According to DFT-r2SCAN, the (100) surface of NiPtGeSi [Pmn2_1, no. 31] (5.3 Å thin film) has a work function of 4.75 eV.
According to DFT (LDA), the (010) surface of NbWMo [Fmm2] (11.2 Å film) has a work function of 4.83 eV.
According to PBE+D3(BJ), a nanosheet of 1T-VTe2 (3-layer-thick film) has a work function of 4.59 eV. Experimentally, VTe2 (P-3m1) has a work function of 4.7 eV (film, 1 layer, (001) face, 300 K, synchrotron photoemission).
According to DFT (LDA), the (101) surface of CoSn2 [I4/mcm, no. 140] (10.2 Å thin film) has a work function of 4.57 eV.
According to DFT-PBE, the (110) surface of Nb (14.0 Å thin film) has a work function of 4.52 eV. Experimentally, it has a work function of 4.63 eV ((110) face).
At the DFT-PBEsol level, the (110) surface of TiMoCoAu [P4mm, no. 99] (6.7 Å thin film) shows a work function of 4.63 eV.
According to DFT-PBEsol, the (110) surface of RuCoGa2 [P4/mmm, no. 123] (6.2 Å thin film) has a work function of 4.93 eV.
According to optB88-vdW, the (11-20) surface of hcp Hf [P63/mmc] (9.6 Å film) has a work function of 2.83 eV. Measurements on Hf (P63/mmc) find a work function of 3.53 eV (thermal work function, thermionic).